Simulation summary

- trigonal SnGe$_{4}$C$_{7}$ (space group P3m1): GFN1-xTB (tight binding) calculated band gap 0.00 eV
- orthorhombic TiPtSi (space group Pnma): vdW-DF-cx calculated band gap 0.00 eV
- hexagonal BaHOI (space group P6$_{3}$mc), at 1.5 GPa: LMBJ calculated band gap 5.44 eV
- LuNi2B2C (space group I4/mmm), +1.5% uniaxial strain along [001]: SCAN+rVV10 calculated band gap 0.00 eV [observed: unstrained LuNi2B2C (I4/mmm): band gap 0 eV (a metal, no gap)]
- MgZn5O6 (space group P-3m1), at 12 GPa: HSE06 hybrid DFT calculated band gap 3.46 eV
- cubic TaAlPt$_{4}$ (space group F$\bar{4}$3m): HSE06 hybrid DFT calculated band gap 0.00 eV
- rhombohedral In$_{3}$Al$_{2}$N$_{2}$Sb$_{3}$ (space group R3m): HSE12s calculated band gap 0.00 eV
- trigonal ordered In$_{0.5}$Ga$_{0.5}$P$_{0.25}$Sb$_{0.75}$ (space group P3m1), -0.8% uniaxial strain along [0001]: r2SCAN+rVV10 calculated band gap 0.00 eV